Compound, Space group, Case, Functional, Remark, Result, measured
RbCrCl3, C2/c, "neutral hydrogen interstitial, supercell size: 40 atoms", r2SCAN+rVV10, not the ground state, total spin magnetic moment of the cell 31 μ_B; maximum site-projected spin moment 3.576 μ_B, -
TiTaSn, I4/mmm, -, DFT-r2SCAN, -, a-axis lattice constant 3.985 Å; c-axis length 14.72 Å; ρ_calc 9.877 g/cm^3; mean nearest-neighbour (NN) spacing 2.813 Å; closest atom–atom distance 2.810 Å, -
HfTaGe, I4/mmm, "silicon on the germanium site, sublattice concentration 1/10", DFT-r2SCAN, -, a-axis lattice constant 3.850 Å; c-axis length 14.71 Å; average nearest-neighbor distance at the 9-coordinate dopant site 2.751 Å; volume change per atom -0.283 %, -
MgCr2O4, I41/amd, -, DFT-PBEsol, -, calculated largest Eg near the Fermi energy 1.373 eV; calculated gap between the highest occupied and lowest unoccupied levels 1.373 eV, MgCr2O4 (Fd-3m): band gap 2.98 eV (nanostructure)